Calculated properties

Compound, Symmetry, System, Method, Remark, Result, lab value
AgCl4Cu2, "P-42m, tetragonal", "neutral missing copper atom, 28-atom cell", HSEsol, "doubtful: the cells may be in different spin or electronic states, so their differences needn't come from the stated change", maximum local spin moment 0.632 Bohr magnetons, -
NiO3Se(100) surface, "Pnma, orthorhombic", 11.7 Å film, PBEsol, not the ground state, maximum local spin moment 1.584 Bohr magnetons, -
Ba2LaO6Ru, "R-3, rhombohedral", -, PBEsol, not the ground state, maximum local spin moment 1.666 Bohr magnetons, "Ba2LaO6Ru (P-1): ordered moment = 1.96 μB (powder, for Ru, neutron diffraction)"
elpasolite F6NaNiRb2(110) surface, -, 11.8 Å film, HSEsol, -, maximum local spin moment 0.864 Bohr magnetons, -
Na4NiO6Te, "P-1, triclinic", -, MVS, -, maximum local spin moment 1.663 Bohr magnetons, -
CdCo2F6(10-11) surface, "P-31m, trigonal", 13.2 Å film, HISS, -, maximum local spin moment 2.749 Bohr magnetons, -
LaCoSb2, P4/nmm, "(100) surface, 4.3 Å film", r2SCAN, -, maximum local spin moment 0.000 Bohr magnetons, -
Au3Mn(0001) surface, "P63/mmc, hexagonal", 9.4 Å film, PBEsol, not the ground state, maximum local spin moment 4.212 Bohr magnetons, -
Li2NbO3, "C2/m, monoclinic", "substitutional vanadium on the niobium site, 1 in 6", r2SCAN, doubtful: two programs disagree under PBEsol, maximum local spin moment 1.519 Bohr magnetons, -
I6InRu, "C2, monoclinic", -, r2SCAN+D3(BJ), -, maximum local spin moment 0.742 Bohr magnetons, -
MgNiO4Zn2, "Cmmm, orthorhombic", -, vdW-DF-cx+U+SOC, -, maximum local spin moment 1.779 Bohr magnetons; highest atom-resolved orbital moment mL in absolute value 0.184 Bohr magnetons, -
Cu2S5Sr2U(010) surface, "C2/m, monoclinic", 7.8 Å film, PBEsol, -, maximum local spin moment 2.108 Bohr magnetons, -